DFT results

Crystal	Space group	System	Theory	Remark	Result	expt.
B2 MnPd	Pm-3m	(001) biaxial strain, ε = +2.4%	PBEsol	not the ground state	mass per unit volume 9.213 g/cm^3; average distance from each atom to its closest neighbor 2.666 angstrom; minimum first-shell distance around Mn 2.666 angstrom; maximum distance from Mn to its first-shell neighbors 2.666 angstrom; lattice strain perpendicular to the (001) planes -4.059 %	-
NbCo3NiAg	R3m	-	r²SCAN	-	average DOS within approximately ±0.2 eV of the Fermi level 0.804 states/eV per atom; spin polarization around the Fermi energy -32.56 %; largest local magnetic moment (spin contribution) 1.659 Bohr magnetons	-
TaTiCo3Cu	R3m	-	HSE06	without LO-TO splitting	top zone-centre optical mode 423 1/cm	-
double perovskite Ba2CdWO6	Fm-3m	-	SevenNet-l3i5 (machine-learned potential)	-	vL (polycrystal) 5.004 km/s; polycrystalline shear wave velocity 2.578 km/s; Debye temperature derived from elastic moduli 345.9 K	-
Mn6ZnSnN2	P4/mmm	-	r²SCAN	-	magnetic moment per atom 2.1 μB/atom	-
In2Si2P3Br3	-	sheet, on the lattice of Al2Si2P3Br3	PBEsol	doubtful	VBM depth below vacuum 5.5 eV	-
RhGa2	Fm-3m	-	r²SCAN	-	formation energy per atom -0.5 eV per atom	-
TiNb6In	Amm2	-	MACE-MPA-0 (machine-learned potential)	-	formation energy per atom 0.0 eV per atom	-
CsRb2Ag3BiSb	R3m	-	HSE06	-	calculated bandgap 1.7 eV	-
LuSeCl	Pmmn	-	HSE06+D3	-	calculated minimum vertical band gap 3.248 eV	-
Cu2InAlO4	P2/m	under biaxial strain of +1% in the (100) plane, other dimensions fixed	PBEsol+U	-	electron effective mass 0.46 m0	-
Ga5AlN3P3	P3m1	-	HSE06	-	calculated bandgap 0.0 eV	-
Ir2InB	Cmcm	under uniaxial strain of +0.5% in the [010] direction	r²SCAN	-	maximum distance from In to its first-shell neighbors 2.944 angstrom; average lateral strain -0.144 %	-
Se	R-3m	at a pressure of 2 GPa	rev-vdW-DF2	-	volume per atom 24 Å^3/atom	Se (P21/c) at ambient pressure: volume 30.13 Å³/atom (diffraction)
Mn5Ir	Amm2	on the lattice of Mn5Ni	r²SCAN-L	-	calculated bandgap 0.0 eV	-
BaSrAs2O6	Cm	-	r²SCAN	-	mass per unit volume 5.210 g/cm^3; average distance from each atom to its closest neighbor 1.931 angstrom; a 10.50 angstrom; unit cell dimension b 5.448 angstrom; c-axis lattice parameter 6.039 angstrom; lattice angle β of the conventional cell 119.7 degrees	-
C5H5NO3S	P2_1/c	-	rVV10	-	volume per atom 10 Å^3/atom	volume 10.26 Å³/atom (298 K, diffraction)
HgSb2SeSCl2	Cm	+1% biaxial strain in the (100) plane	evGW0@r²SCAN	-	calculated minimum vertical band gap 2.476 eV	-
Na2InAlTe4	I-4	-	PBEsol	-	calculated minimum vertical band gap 1.668 eV	-
GaAlO3	Cmc2_1	-	HSE06+D3(BJ)	-	calculated bandgap 5.0 eV	GaAlO3 (alloy, R-3c): band gap 6.45 eV (film, XPS energy-loss onset)
NbW4Mo2	Cm	(001) biaxial strain, ε = +1.5%	LAK	-	average DOS within approximately ±0.2 eV of the Fermi level 0.356 states/eV per atom	-
FeTi2Si2	P4/mbm	-	PBEsol	-	formation energy per atom -0.8 eV per atom	-
AuBi	Cmmm	same cell size and shape as AuIn	PBEsol	-	calculated bandgap 0.0 eV	-
La2STeH2	P-3m1	under uniaxial strain of +3% in the [1-100] direction	r²SCAN	-	electron effective mass 0.40 m0	-